{"compound": "orthorhombic BiBrCl2", "space_group": "Cmcm", "method": "HSE06", "calculated VBM–CBM gap [eV]": 2.49}
{"compound": "trigonal LuAgCd3Se5", "space_group": "P3m1", "method": "DD-RSH-CAM with spin-orbit coupling", "calculated VBM–CBM gap [eV]": 1.85}
{"compound": "Sr4ON2", "space_group": "C2/m", "method": "HSE06", "calculated VBM–CBM gap [eV]": 0.60}
{"compound": "LiFeSe2", "space_group": "I-42d", "method": "HSE06", "calculated VBM–CBM gap [eV]": 2.18}
{"compound": "orthorhombic YScRu2Rh2", "space_group": "Imm2", "method": "r²SCAN", "calculated VBM–CBM gap [eV]": 0.00}
{"compound": "rhombohedral Ge2SiH", "space_group": "R-3m", "method": "HSE06", "calculated VBM–CBM gap [eV]": 1.47}
{"compound": "defect chalcopyrite CdAl2Te4", "space_group": "I-4", "method": "HSE06 with spin-orbit coupling", "calculated VBM–CBM gap [eV]": 2.28}
{"compound": "rhombohedral CsPd2Se3", "space_group": "R-3m", "method": "HSE06", "calculated VBM–CBM gap [eV]": 1.31}
{"compound": "Ta2H7SiAs3O18", "space_group": "P1", "method": "r²SCAN", "calculated VBM–CBM gap [eV]": 4.47}
{"compound": "α-Hg2MoO4", "space_group": "C2/c", "method": "an optimally tuned hybrid with spin-orbit coupling", "calculated VBM–CBM gap [eV]": 3.04}
{"compound": "orthorhombic LaScS3", "space_group": "Pnma", "method": "HSE06", "calculated VBM–CBM gap [eV]": 2.78}
{"compound": "tetragonal RbCrSe", "space_group": "P4/nmm", "method": "HSE06", "calculated VBM–CBM gap [eV]": 0.40}
{"compound": "BaPb4S5", "space_group": "I4/m", "method": "DD-r²SCANH with spin-orbit coupling", "calculated VBM–CBM gap [eV]": 1.44}
{"compound": "trigonal HgBr2", "space_group": "P-3m1", "method": "r²SCAN+rVV10", "calculated VBM–CBM gap [eV]": 1.98, "expt.": "HgBr2 (Cmc21): band gap = 3.5 eV (end member of Hg(BrxI1-x)2)"}
{"compound": "cubic PdTl2", "space_group": "Fm-3m", "method": "r²SCAN", "calculated VBM–CBM gap [eV]": 0.00, "expt.": "PdTl2 (C16, I4/mcm): band gap = 0 eV (a metal, no gap)"}
{"compound": "needle-like SrHfSe3", "space_group": "Pnma", "method": "r²SCAN+rVV10", "calculated VBM–CBM gap [eV]": 0.51}
{"compound": "tetragonal LiMgTi4Si4", "space_group": "P4/m", "system": "spin-unpolarized", "method": "r²SCAN", "calculated VBM–CBM gap [eV]": 0.00}
{"compound": "CsBr2Cl", "space_group": "R3m", "method": "HSE06", "calculated VBM–CBM gap [eV]": 3.29}
{"compound": "SrB2Se2S2", "space_group": "Cc", "method": "r²SCAN", "calculated VBM–CBM gap [eV]": 2.38}
{"compound": "Na5Hf2F13", "space_group": "C2/m", "method": "r²SCAN", "calculated VBM–CBM gap [eV]": 7.59}
{"compound": "orthorhombic ScGeB", "space_group": "Cmcm", "method": "r²SCAN", "calculated VBM–CBM gap [eV]": 0.00}
{"compound": "anti-Ruddlesden-Popper Ba4Sb2O", "space_group": "I4/mmm", "method": "G0W0 with spin-orbit coupling", "calculated VBM–CBM gap [eV]": 1.33}
{"compound": "K2BeZnAs2", "space_group": "Pmmn", "method": "HSE06", "calculated VBM–CBM gap [eV]": 1.54}
{"compound": "hexagonal LaAg3Al2", "space_group": "P6/mmm", "method": "r²SCAN", "calculated VBM–CBM gap [eV]": 0.00}
{"compound": "monoclinic KBi3O4I2", "space_group": "Cm", "method": "DD-RSH-CAM with spin-orbit coupling", "calculated VBM–CBM gap [eV]": 2.71}
{"compound": "monoclinic CoSbTe", "space_group": "P21/c", "method": "HSE06", "calculated VBM–CBM gap [eV]": 0.00}
{"compound": "rhombohedral GeAs2Te4", "space_group": "R-3m", "method": "HSE06", "calculated VBM–CBM gap [eV]": 0.48}
{"compound": "wolframite-type InNbO4", "method": "HSE06", "calculated VBM–CBM gap [eV]": 4.84}
{"compound": "trigonal HgAs2O6", "space_group": "P-31m", "method": "HSE06", "calculated VBM–CBM gap [eV]": 2.64}
{"compound": "K2AgAuTe2", "space_group": "P2/m", "method": "HSE06", "calculated VBM–CBM gap [eV]": 1.46}
{"compound": "monoclinic SrSO4", "space_group": "P21/c", "method": "HSE06", "calculated VBM–CBM gap [eV]": 8.13}
{"compound": "BaNbO2N", "space_group": "P31", "method": "HSE06", "calculated VBM–CBM gap [eV]": 2.83, "expt.": "BaNbO2N (alloy, Pm-3m): band gap = 1.8 eV (optical absorption edge)"}